Na9H4F5 [Pmmn] / HSE06+D3 / atomic volume: 12.1 Å3/atom
Na2SrHgSb2 [Pmc21] / DFT (r2SCAN) / atomic volume: 29.5 Å3/atom
Be2PdS3 [P42/mmc] / hybrid DFT (HSE06) / atomic volume: 15.8 Å3/atom
PbCrO4 [I41/amd] / r²SCAN+rVV10 / atomic volume: 15.3 Å3/atom [measured: PbCrO4 (P21/c): volume = 14.62 Å³/atom (diffraction)]
BaRh3Cd2 [P6/mmm] / DFT (r2SCAN) / atomic volume: 20.5 Å3/atom
KBaCoH6 [F-43m] / DFT (r2SCAN) / atomic volume: 13.2 Å3/atom
beta-brass (CuZn) / DFT (r2SCAN) / atomic volume: 12.4 Å3/atom [measured: volume = 12.77 Å³/atom (diffraction)]
ErScO3 [R3c], spin-unpolarized / DFT (r2SCAN) / atomic volume: 12.6 Å3/atom